{"formula": "Pd8Ta(100) surface", "sg": "I4/mmm, tetragonal", "case": "d_slab = 4.1 Å", "xc": "BLYP", "remark": "doubtful: it includes the strain energy of another functional's geometry", "surface energy per unit area [J/m2]": 1.27}
{"formula": "CaTlBr3", "sg": "P21/m", "xc": "HISS+SOC", "calculated minimum vertical band gap [eV]": 4.775, "hole effective mass (harmonic mean over directions) [m_0]": 1.011}
{"formula": "Al2Zr3Hf3C2", "sg": "Cm, monoclinic", "xc": "PET-OMat-S (machine-learned potential)", "polycrystalline shear wave velocity [km/s]": 3.133, "ΘD (elastic) [K]": 396.9}
{"formula": "RbAlPH", "sg": "P63mc", "case": "(11-20) surface, 9.9 Å film", "xc": "DFT (r2SCAN)", "calculated minimum vertical band gap [eV]": 1.878}
{"formula": "CdSrAsI", "sg": "R-3m, rhombohedral", "case": "isolated sheet, 1-layer-thick film", "xc": "r2SCAN+D4", "conduction band minimum below the vacuum level [eV]": 4.67}
{"formula": "Ru3Ni3GeSi2", "sg": "P-62m", "xc": "PET-OMat-S (machine-learned potential)", "volume per atom [Å³/atom]": 12.4}
{"formula": "Mg2FeGa3", "sg": "P63/mmc", "case": "(10-10) surface, 4.5 Å film", "xc": "HSE03", "remark": "doubtful", "electron spin polarization in an energy window around EF [%]": 24.94}
{"formula": "Ni2CoRuSi8", "sg": "Fmmm, orthorhombic", "case": "Cu on the Ni site (Cu_Ni), 1 out of 4", "xc": "DFT (r2SCAN)", "DOS near EF (about ±0.4 eV) [states/eV per atom]": 0.244}
{"formula": "CdIn2GeAs4", "sg": "I-42m", "xc": "hybrid DFT (HSE06)", "calculated largest gap near EF [eV]": 0.394, "calculated E_gap (HOMO-LUMO) [eV]": 0.394}
{"formula": "YSrSe2F(100) surface", "sg": "P4/nmm, tetragonal", "case": "d_slab = 8.1 Å", "xc": "optB88-vdW", "ionization potential (IP) [eV]": 4.82}
{"formula": "Cu8Ge(100) surface", "sg": "I4/mmm, tetragonal", "case": "d_slab = 3.8 Å", "xc": "DFT (PBEsol)", "surface energy per unit area [J/m2]": 1.83}
{"formula": "MnZrS3", "sg": "P21/m", "case": "(100) surface, 13.9 Å film", "xc": "hybrid DFT (HSE06)", "net spin moment [Bohr magnetons per atom]": 0.97}
{"formula": "PbTi2O5", "sg": "Pmmn", "xc": "hybrid DFT (HSE06)", "formation energy from the elements [eV/atom]": -2.68}
{"formula": "Zn6TeS5", "sg": "P31m", "xc": "hybrid DFT (HSE06)", "volume per atom [Å³/atom]": 21.3}
{"formula": "V2WSi2", "sg": "P4/mbm", "case": "(100) surface, 19.3 Å film", "xc": "hybrid DFT (HSE06)", "work function φ [eV]": 4.71}
{"formula": "GaFeRbF6", "sg": "P312, trigonal", "case": "neutral interstitial O atom (O_i), 27-atom simulation cell, with respect to the elemental phases", "xc": "DFT (PBEsol)", "formation energy [eV]": -1.49}
{"formula": "Pt8Ge", "sg": "I4/mmm, tetragonal", "xc": "r2SCAN+SOC", "DOS near EF (about ±0.2 eV) [states/eV per atom]": 0.961}
{"formula": "wurtzite AlN", "sg": "P63mc", "measured": "band gap = 5.9 eV (wurtzite, 300 K)", "xc": "PBE0", "calculated band gap [eV]": 6.35}
{"formula": "RuSc2LiO6", "sg": "P21/c, monoclinic", "xc": "HSEsol", "remark": "not the ground state", "calculated largest gap near EF [eV]": 1.913, "calculated E_gap (HOMO-LUMO) [eV]": 1.913, "largest single-site spin moment (m_max) [μB]": 1.790}
{"formula": "Al2B5N7", "sg": "Cm, monoclinic", "case": "neutral B vacancy (V_B) (site 2 of 3), 42-atom simulation cell, with respect to the elemental phases", "xc": "MACE-MPA-0 (machine-learned potential)", "remark": "doubtful: it includes the strain energy of another functional's geometry", "formation energy [eV]": 6.39}
{"formula": "D03 PrMg3", "xc": "TASK", "largest single-site spin moment (m_max) [μB]": 2.144}
{"formula": "Mo4W2NbTa2", "sg": "C2/m, monoclinic", "xc": "DFT (r2SCAN)", "formation energy from the elements [eV/atom]": -0.14}
{"formula": "wolframite-type gallium tantalate", "sg": "P2/c, monoclinic", "case": "Zn on the Ta site (Zn_Ta), 1 out of 4", "xc": "r2SCAN-L", "remark": "doubtful: it includes the strain energy of another functional's geometry", "substitution energy E_sub [eV]": 10.72}
{"formula": "double perovskite MoNiBa2O6", "sg": "Fm-3m, cubic", "measured": "a = 8.041 Å (295 K, neutron powder diffraction)", "xc": "DFT (PBEsol)", "unit-cell parameter a [Å]": 7.979, "crystal density [g/cm^3]": 6.867, "average nearest-neighbour interatomic distance [Å]": 2.119, "mean separation ⟨d⟩ between barium and its 12 closest neighbors [Å]": 2.822}